Computed values

Within PET-MAD-S 1.6 (machine-learned potential), ordered Hf₀.₅Ti₀.₅Si₂ (Amm2) is found to have a volume of 15.1 Å³/atom.
Measurements on ZrO2 (phase not stated) find a formation enthalpy of -1090 kJ/mol (298 K). tetragonal zirconia was studied in MACE-MPA-0 (machine-learned potential), where its energy of formation equals -3.49 eV/atom.
The neutral selenium vacancy (VSe) in spinel Sc₂MnSe₄ (28-atom simulation cell) was studied in DFT (PBE) (remark: doubtful: the moment doesn't fit the electron count, so bands are partly filled on this k-mesh), where its net spin moment of the cell equals 18.12 μB and its largest spin moment on one atom equals 4.201 μB.
bronze-phase titanium dioxide was studied in DFT (PBEsol), where its shortest distance between two atoms equals 1.768 Å.
Experiment gives Ta2O5 (Pmmm) a volume of 12.73 Å³/atom (diffraction). Within vdW-DF-cx, tantalum pentoxide (Cmmm) is found to have a volume of 13.9 Å³/atom.
Within DFT (LDA), the (11-20) surface of ordered Ga₀.₆Al₀.₄As₀.₄Sb₀.₆ (R3m) (film 6.4 angstroms in thickness) is found to have an ionization energy of 5.02 eV.
the niobium tungsten telluride NbWTe₄ (Cm) was studied in DFT (LDA), where its volume equals 24.8 Å³/atom.
Within DFT (PBEsol), the (0001) surface of Eu-Mg-Bi compound EuMg₂Bi₂ (P-3m1) (film 15.3 angstroms in thickness) is found to have a work function of 3.14 eV.
The (010) surface of GeZrO₄ (Cmmm) (film 6.7 angstroms in thickness) was studied in HSE06@PBE, where its theoretical smallest direct gap equals 3.661 eV.
Within DFT (PBE), ordered AlP₀.₂₅As₀.₅Sb₀.₂₅ (P-42m) is found to have a mean electron mass of 0.17 m_e.
Ga2Al3P3As2 (Cm) was studied in DFT (PBEsol), where its bulk modulus equals 80 GPa.
Within DFT (LDA), the neutral sulfur vacancy (VS) (site 1 of 2) in ordered MoSSe₀.₅Te₀.₅ (P3m1) (24-atom cell, chemical potentials of the pure elements) (remark: doubtful: it includes the strain energy of another functional's geometry) is found to have a defect formation energy of 3.87 eV.
Within RPBE, the neutral gallium vacancy (VGa) in a sheet of gallium germanium telluride (24-atom simulation cell) (remark: doubtful: the moment doesn't fit the electron count, so bands are partly filled on this k-mesh) is found to have a net spin moment of the cell of 0.778 μB and a largest spin moment on one atom of 0.196 μB.
Within DFT (PBEsol), the (110) surface of platinum copper oxide PtCuO₂ (Pmna) (film 6.6 angstroms in thickness) is found to have a work function of 5.12 eV.
Within PET-OMat-S+D3(BJ) (machine-learned potential), a neutral N interstitial in Al3InN4 (P-43m) (32-atom cell, from the pure elements) is found to have a defect formation energy of 3.66 eV.
When SnO2 (P42/mnm) is measured, the static permittivity is 9 (ceramic). tin dioxide (P3₂21) was studied in DFT (PBEsol), where its static permittivity equals 8.5.